DFT results

MgAgP (Pnma), (001) in-plane biaxial strain of +3%, no out-of-plane cell relaxation / DFT (PBE) (remark: without LO-TO splitting) / top optical phonon 282 cm⁻¹
Hf3Zr2O10 (R-3m), external pressure of 8 GPa / SevenNet-0 (machine-learned potential) / volume 10.7 Å³ per atom
SrSc2NbO6 (R32) / BLYP / volume 13.6 Å³ per atom
Hf4Ti2C3N3 (Pm), sheared by +2.25% between the [001] and [010] axes / DFT (PBEsol) / density of states within about 0.4 eV of the Fermi level 0.270 states/eV per atom / energy relative to the unstrained cell 3.565 meV/atom / shear stress 4.556 GPa
Zr2S3Se, nanosheet, lattice parameters set to Sn2S3Se values / DFT (r2SCAN) (remark: doubtful) / ionization potential 6.41 eV
ErNi6Ge4Si2 (P6/mmm) / DFT (PBE) / energy of formation -0.45 eV per atom
WVSeTe3 (P3m1), on the lattice of WMoSeTe3 / rev-vdW-DF2 (remark: doubtful) / density of states within about 0.2 eV of the Fermi level 0.334 states/eV per atom / spin polarisation near the Fermi level -38.30 %
As3InO4Se2 (Amm2) / DFT (PBEsol) / density of states within about 0.2 eV of the Fermi level 0.090 states/eV per atom
Hf4S5Se3 (Cm) / SevenNet-0 (machine-learned potential) / energy of formation -1.49 eV per atom
Mo4S7Se (Cm) / r²SCAN+D3(BJ) / shortest distance from S to its first shell of neighbours 2.392 Å / longest distance from S to its first shell of neighbours 2.405 Å
Mg3CdO4 (Pm-3m), lattice parameters set to Mg3ZnO4 values / HSEsol / calculated smallest direct gap 5.475 eV
Si2CGe (P3m1) / optB86b-vdW / energy of formation 0.17 eV per atom
YGa2AlN4 (Pm) / HSE06@PBE / calculated band gap 2.53 eV
Sc3Ga2AlN6 (P3m1), (0001) plane strained biaxially by +3% / WC / mean electron mass 0.25 electron masses
SnPtS4 (P3m1) / r²SCAN+D3(BJ) / volume 21.0 Å³ per atom
zinc tin nitride (P-6m2) / PBE+D3(BJ) / density of states within about 0.2 eV of the Fermi level 0.257 states/eV per atom / mean Fermi velocity 3.001 10⁵ m/s
gallium phosphide / GW (G0W0 from PBE) / calculated band gap 2.21 eV [expt.: band gap = 2.24 eV (300 K)]
HfZr3O8 (P-4m2) / DFT (PBEsol) / lattice constant a 3.578 Å / lattice constant c 10.33 Å / density 7.285 g/cm³ / mean distance to the nearest neighbour 2.072 Å / shortest distance from Zr to its first shell of neighbours 2.074 Å / longest distance from Zr to its first shell of neighbours 2.075 Å
PtPdNiSi6 (Imm2) / PET-OMat-S (machine-learned potential) / shear modulus (Hill average) 13.85 GPa / Young's modulus (Hill average) 40.19 GPa / Poisson's ratio (Hill average) 0.451 / longitudinal speed of sound in a polycrystal 4.926 km/s / transverse speed of sound in a polycrystal 1.477 km/s / elastic Debye temperature 201.6 K
PtNiGeSi (Pmn2_1), -3% [010] uniaxial strain / PET-OMat-S (machine-learned potential) / energy relative to the unstrained cell 3.235 meV/atom / uniaxial stress, positive in tension -2.286 GPa
CsLiCoF4 (P4/mmm), at 1.5 GPa / HSE03 / net moment 0.00 μB per atom
FeAsCl (Pmn21) / GW (G0W0 from PBE) / calculated band gap 0.36 eV
rock-salt cadmium telluride (Fm-3m), (001) plane strained biaxially by -4.5% / revPBE / calculated band gap 0.00 eV [expt.: unstrained CdTe (phase not stated): band gap = 1.44 eV (300 K, direct; zincblende and wurtzite not distinguished)]
Ti2Nb3VN6 (P3m1), (0001) plane strained biaxially by +1% / PET-OMat-S (machine-learned potential) / volume 10.2 Å³ per atom
RbCrS2O6 (P6_3mc) / PBE+U / net moment 0.30 μB per atom
FeCoNi (Imm2), +0.5% [010] uniaxial strain / PET-OMat-S (machine-learned potential) / volume 11.1 Å³ per atom
InGaAlN3 (P3m1) / PET-OMAD-S+D3(BJ) (machine-learned potential) / elastic constant C44 65.78 GPa / Poisson's ratio (Hill average) 0.297 / Vickers hardness (empirical estimate) 12.09 GPa / longitudinal speed of sound in a polycrystal 6.934 km/s / transverse speed of sound in a polycrystal 3.727 km/s / elastic Debye temperature 538.5 K
zirconium tetrachloride (P2/c), (010) in-plane biaxial strain of +1.5%, no out-of-plane cell relaxation / HSE06@PBE / calculated smallest direct gap 5.257 eV
MnFePd3Co3 (P2/m), (010) plane strained biaxially by +4.5% / DFT (LDA) / density of states within about 0.2 eV of the Fermi level 1.048 states/eV per atom / spin polarisation near the Fermi level -47.50 % / largest spin moment on one atom 3.303 μB
SrI2 (Pnma) / DFT (PBE) / volume 45.0 Å³ per atom [expt.: volume = 42.38 Å³/atom (diffraction)]
4Hb-tantalum disulfide / DFT (PBEsol) (remark: doubtful: it includes the strain energy of another functional's geometry) / energy of formation -1.13 eV per atom [expt.: TaS2 (hexagonal): formation enthalpy = -354 kJ/mol (298 K)]
Mn3AlC (Pm-3m), spins alternating (111) planes / DFT (PBE) / density 6.090 g/cm³ / mean distance to the nearest neighbour 2.058 Å